Calculated properties

- Al₅LiS₈ (space group F4̄3m, cubic): AM05 bulk modulus B0 77 GPa
- AuCu3-type Bi₃La: PBE+D3 bulk modulus B0 55 GPa
- N₈Si₃Zr₃ (space group P6̄, hexagonal): MACE-MPA-0 (machine-learned potential) bulk modulus B0 101 GPa
- Li7Sn2 (space group Cmmm): DFT (PBE) bulk modulus B0 28 GPa
- ordered W₀.₂₅Mo₀.₇₅S₂ (space group Pmm2, orthorhombic): PET-OMat-S+D3(BJ) (machine-learned potential) bulk modulus B0 60 GPa
- CrMnO₆Y₂ (space group P6̄m2, hexagonal): MACE-MPA-0 (machine-learned potential) bulk modulus B0 156 GPa
- rocksalt HfN: rev-vdW-DF2 bulk modulus B0 278 GPa; vs experiment: bulk modulus 306 GPa (rock salt, from single-crystal elastic constants)
- ScSb3SeTe5 (space group Pm): PET-OMat-S+D3(BJ) (machine-learned potential) bulk modulus B0 34 GPa
- CoFe (space group Pm3̄m, cubic): DFT (PBE) bulk modulus B0 192 GPa; vs experiment: bulk modulus 188 GPa (300 K)
- C₂SiTa (space group P6₃mc, hexagonal): DFT (PBE) bulk modulus B0 197 GPa
- Ga₄S₂SeTe (space group P3m1, trigonal): SevenNet-0+D3(BJ) (machine-learned potential) bulk modulus B0 24 GPa
- As₄Ru (space group P1̄, triclinic): PET-OMAD-S (machine-learned potential) bulk modulus B0 112 GPa
- InN (space group P6₃/mmc, hexagonal): SevenNet-l3i5 (machine-learned potential) bulk modulus B0 175 GPa; vs experiment: InN (P63mc): bulk modulus 126 GPa (powder)
- Cd₆S₃Se₂Te (space group P31m, trigonal): Stillinger-Weber (force field) bulk modulus B0 55 GPa
- IrNi3Si4 (space group Pm): SevenNet-0 (machine-learned potential) bulk modulus B0 175 GPa
- Hf₂YZr (space group Pmm2, orthorhombic): SevenNet-0 (machine-learned potential) bulk modulus B0 80 GPa